First-principles data

Crystal  Symmetry  System  experiment  Theory  Remark  Result
yttrium manganese aluminum germanide (Y3MnAl3Ge2)  No. 189  -  -  MS2  -  density of states within about 0.4 eV of the Fermi level 0.426 states/eV per atom; spin polarisation near the Fermi level -34.75 %; largest spin moment on one atom 2.322 μB
palladium silver oxide (Pd4AgO8)  No. 12  (110) surface, t_film = 15.6 Å  -  HSE12s  doubtful: it includes the strain energy of another functional's geometry  surface energy 0.68 J/m²
VPd3  Pm-3m  Sn substituting for Pd, 1 in 24  -  HSE06  not the ground state  density of states within about 0.4 eV of the Fermi level 0.250 states/eV per atom; spin polarisation near the Fermi level 25.28 %; largest spin moment on one atom 2.048 μB
tetragonal LiYF4  -  -  volume 11.93 Å³/atom (diffraction)  r²SCAN  -  volume 11.9 Å³ per atom
nickel niobium germanide (NiNbGe2)  No. 129  -  -  r²SCAN  -  net moment 0.14 μB per atom
HoVO4  I41/amd  (110) surface, 5.0 Å film  -  GGA-PBEsol  -  electron affinity 5.91 eV
bismuth tantalum oxide (Bi4Ta2O11)  No. 2  Ge_{Bi} (site 3 of 4), site fraction 1/8  -  ωB97X  doubtful  computed widest gap near the Fermi level 6.853 eV
Cr-Fe compound Cr4Fe5  No. 139  vanadium on the Cr site, site fraction 1/12  -  MACE-MPA-0 (machine-learned potential)  -  substitution energy -0.46 eV
Sr-Ru-Ga compound Sr2RuGa6  No. 147  Sn_{Ga}, site fraction 1/18  -  LDA  -  density of states within about 0.4 eV of the Fermi level 0.457 states/eV per atom
niobium cobalt gallium antimonide (Nb2Co2GaSb)  No. 122  (110) surface, t_film = 4.1 Å  -  r2SCAN+rVV10  -  surface energy 2.39 J/m²
yttrium zirconium phosphide (YZrP2)  No. 166  (11-20) surface, t_film = 13.3 Å  -  PET-OMat-S (machine-learned potential)  -  surface energy 1.42 J/m²
Pd-Pt-Ni compound PdPt3Ni6  No. 6  -  -  PBEsol+DMFT  -  largest lasting moment of a d shell in the paramagnet 0.471 μB; largest instantaneous moment of a d shell 1.063 μB; mass enhancement of the quasiparticles 2.087
HfTi2Si2  P4/mbm  (100) surface, 10.3 Å film  -  LDA  -  density of states within about 0.2 eV of the Fermi level 0.978 states/eV per atom
Sr4In8O15N  Pm  -  -  GGA-PBEsol  doubtful  computed widest gap near the Fermi level 0.825 eV
LiZnCl3  Cmc21  sheet, 2 layers  -  r2SCAN+D3(BJ)  -  hole mass (harmonic mean over directions) 4.448 m_e
ruthenium silicide (Ru2Si)  -  (010)-oriented slab, ~8 Å thick, outermost Ru replaced by Pd  -  r²SCAN  -  work function 4.69 eV
Pb4AtI7  Cm  -  -  r2SCAN+rVV10  -  mean electron mass 0.33 electron masses
YCoGa  P-62m  (10-10) surface, 6.0 Å film  -  SOGGA  -  computed band gap 0.00 eV
strontium tin telluride (SrSn5Te6)  No. 12  (010) surface, t_film = 20.2 Å  -  HSE06  -  computed smallest direct gap 0.745 eV
PH4I  No. 129  Mo_{P}, site fraction 1/8  -  SCAN+rVV10  doubtful: it includes the strain energy of another functional's geometry  substitution energy 4.19 eV
Ga5N2P3  No. 8  V_{Ga} (q = 0) (site 4 of 5), 30-atom simulation cell, with respect to the elemental phases  -  r²SCAN  -  defect formation energy 3.98 eV
CoPTe  No. 29  (010) surface, t_film = 11.6 Å  -  TM  -  computed band gap 0.41 eV
Rb2Sr4Bi2O9F  No. 47  intermediate defect pair  -  r2SCAN+D4  doubtful: the cell's symmetry or starting geometry may have kept it from a lower structure  interaction energy of the pair (negative for attraction) 0.361 eV
TaVW4  P4/mmm  neutral W vacancy (next to 4 Ta, 1 V and 9 W), 24-atom cell  -  LAK  -  density of states within about 0.4 eV of the Fermi level 0.610 states/eV per atom
Ti-Fe-Pt compound Ti2FePt  No. 123  Zr_{Ti}, site fraction 1/16  -  r²SCAN  -  density of states within about 0.4 eV of the Fermi level 0.794 states/eV per atom
Ni-Cu-Zn compound NiCu6Zn  No. 123  Ni_{Zn} (q = 0), 32-atom supercell  -  BLYP  -  density of states within about 0.4 eV of the Fermi level 0.357 states/eV per atom
palladium telluride (PdTe2)  No. 164  Cl_{Te}, site fraction 1/36  -  vdW-DF3-opt1  doubtful: it includes the strain energy of another functional's geometry  substitution energy -0.30 eV
Au-Ga compound AuGa  No. 62  (110) surface, t_film = 7.8 Å  -  SG4  -  work function 4.25 eV
KSnFI2  P21/m  -  -  rVV10  without LO-TO splitting  top optical phonon 369 cm⁻¹
Pd-Ni compound PdNi5  No. 187  (11-20) surface, t_film = 3.8 Å  -  PBEsol+DMFT  -  largest lasting moment of a d shell in the paramagnet 0.815 μB; largest instantaneous moment of a d shell 1.044 μB; mass enhancement of the quasiparticles 5.075
Ag2Zn2TeO6  No. 12  -  -  MACE-MPA-0 (machine-learned potential)  -  bulk modulus 67 GPa
Co-Ni-Sn compound CoNi2Sn4  No. 166  Zn_{Ni}, site fraction 1/8  -  SOGGA  -  density of states within about 0.4 eV of the Fermi level 0.541 states/eV per atom